Computed values

- C6H4IN3 (Cmce): r²SCAN+rVV10 volume 12.7 Å^3/atom; vs expt.: volume 13.14 Å³/atom (120 K, diffraction)
- AgNiSb2 (P-3m1): r²SCAN number of electrons in occupied 3d states per Ni atom 8.9, DOS-weighted average of E − EF over occupied Ni 3d states -2.23 eV, number of electrons in occupied 4d states per Ag atom 9.8, DOS-weighted average of E − EF over occupied Ag 4d states -5.15 eV, number of electrons in occupied 5s states per Sb atom 1.8, DOS-weighted average of E − EF over occupied Sb 5s states -9.61 eV
- InZr3C2 MAX phase: r²SCAN plasma frequency ωp 3.56 eV, rms electron group velocity at EF 5.67 ×10⁵ m/s, ρ0λ product 22.8 ×10⁻¹⁶ Ω m², lowest free-carrier plasma energy 1.89 eV, largest principal plasma frequency 4.14 eV, electrical resistivity times electron mean free path (ρ·λ) for transport along the best axis 17.1 ×10⁻¹⁶ Ω m²
- CuPd4Sb (Cmmm): r²SCAN average atomic basin volume of palladium from Bader analysis 16.2 Å3, average atomic basin volume of copper from Bader analysis 11.3 Å3, average atomic basin volume of antimony from Bader analysis 15.9 Å3